r2SCAN+rVV10 predicts that Mn3VTe8 (R-3m) has a local magnetic moment on Mn of 3.59 μB and a local magnetic moment on V of 1.83 μB.

r2SCAN predicts that 2H-AgNiO2 (P63/mmc) has a local magnetic moment on Ag of -0.03 μB and a local magnetic moment on Ni of 0.98 μB. As measured, AgNiO2 (2H hexagonal, charge-ordered sqrt3 x sqrt3 cell, P6322) has an ordered moment of 1.522 μB (for Ni, 4 K, neutron powder diffraction).